DFT results

DFT-r2SCAN gives beta-zirconium fluoride a cell volume per atom of 12 Å^3/atom. As measured, ZrF4 (P42/m) has a volume of 12.04 Å³/atom (293 K, diffraction).